First-principles data

BaEuRu₄Al₆ (P6/mmm, no. 191) | MACE-MPA-0 (machine-learned potential) (remark: doubtful: it relaxed to a cell whose proportions differ from the given one's by over 8%) | atomic volume 19 A^3/atom
Pt₁₀Zn₃Sn₃ (Amm2, no. 38), under biaxial strain of +2.4% in the (100) plane | SevenNet-0 (machine-learned potential) | atomic volume 17 A^3/atom
Ga₂Al₃P₅ (C2, no. 5) | PBEsol | atomic volume 20 A^3/atom
RuPdPtNi (Pmmm, no. 47) | vdW-DF-cx | atomic volume 13 A^3/atom
titanium(IV) oxide-II (Pbcn, no. 60), under biaxial strain of +0.75% in the (100) plane | MACE-MPA-0 (machine-learned potential) | atomic volume 11 A^3/atom; vs experiment: unstrained TiO2 (P42/mnm): volume 10.41 Å³/atom (diffraction)
CdMg3O4 (P3m1) | PET-OMat-S (machine-learned potential) | atomic volume 13 A^3/atom
Au₃Ag₂In₂Sn₂ (Imm2, no. 44) | PBE | atomic volume 24 A^3/atom
Pb₂HfTiO₆ (P4mm, no. 99), at a pressure of 5 GPa | PW91 | atomic volume 13 A^3/atom
B2 CoFe | PBE | atomic volume 11 A^3/atom; vs experiment: volume 11.66 Å³/atom (diffraction)
kesterite-type MgCu₂SnS₄, uniaxial strain ∥ [001]: +0.75% | CHGNet 0.3.0 (machine-learned potential) | atomic volume 21 A^3/atom
WCu (P4/mmm, no. 123) | rev-vdW-DF2 | atomic volume 14 A^3/atom
BaAg₂SnSe₄ (I222, no. 23), uniaxial strain ∥ [001]: +3% | PBE | atomic volume 30 A^3/atom; vs experiment: unstrained BaAg2SnSe4 (I222): volume 27.81 Å³/atom (298 K, diffraction)
WS2 (Pa-3) | rev-vdW-DF2 | atomic volume 17 A^3/atom; vs experiment: WS2 (R3m): volume 17.74 Å³/atom (diffraction)
Nd₂ZnTiO₆ (P4/mmm, no. 123), at a pressure of 15 GPa | rigid-ion Morse (force field) | atomic volume 11 A^3/atom
In3Al3AsSb5 (Pmm2), -1% biaxial strain in the (001) plane | MACE-MPA-0+D3(BJ) (machine-learned potential) | atomic volume 30 A^3/atom
CoNi₆Al (P4/mmm, no. 123) | MACE-MPA-0 (machine-learned potential) | atomic volume 11 A^3/atom
SnSiGe (Cm, no. 8) | GFN1-xTB (tight binding) | atomic volume 26 A^3/atom
Pb₂SeTe (Pm, no. 6), under biaxial strain of +3% in the (010) plane | r2SCAN | atomic volume 34 A^3/atom
SnSiGe₂ (Pm, no. 6) | GFN1-xTB (tight binding) | atomic volume 25 A^3/atom
PbBi2Te4 (I-4m2), at 6 GPa | PBEsol+SOC | atomic volume 31 A^3/atom
dicesium selenide (Pnma, no. 62) | PBE+D3(BJ) | atomic volume 43 A^3/atom
L12 trinickel aluminide, at a pressure of 8 GPa | EAM (force field) | atomic volume 11 A^3/atom
indium(II) telluride (R3m, no. 160) | PET-MAD-S 1.6+D3(BJ) (machine-learned potential) | atomic volume 35 A^3/atom; vs experiment: InTe (Fm-3m): volume 29.22 Å³/atom (diffraction)
Zn5HgS6 (P3m1) | SevenNet-0 (machine-learned potential) | atomic volume 21 A^3/atom
Ti₂Si₃C₅ (R3m, no. 160), under biaxial strain of +3% in the (0001) plane | MACE-MPA-0 (machine-learned potential) | atomic volume 12 A^3/atom
Si3Ge3N8 (Pm), -0.75% biaxial strain in the (001) plane | MACE-MPA-0 (machine-learned potential) | atomic volume 11 A^3/atom
3C-SiC (F-43m) | rev-vdW-DF2 | atomic volume 10 A^3/atom; vs experiment: volume 10.35 Å³/atom (diffraction)
Fe₂PtMn₉ (P4/mmm, no. 123), uniaxial strain ∥ [100]: +1.5% | LDA | atomic volume 10 A^3/atom
TaVSe₅ (I4mm, no. 107) | PET-OMAD-S (machine-learned potential) | atomic volume 36 A^3/atom
TaMoS₄ (P6̄m2, no. 187), under biaxial strain of +1.2% in the (0001) plane | PBE+D3(BJ) | atomic volume 18 A^3/atom
Ge₃Si (R3̄m, no. 166) | PBEsol | atomic volume 22 A^3/atom
ZrTi₂N₃ (C2/m, no. 12), C2/m ordering | r2SCAN | atomic volume 10 A^3/atom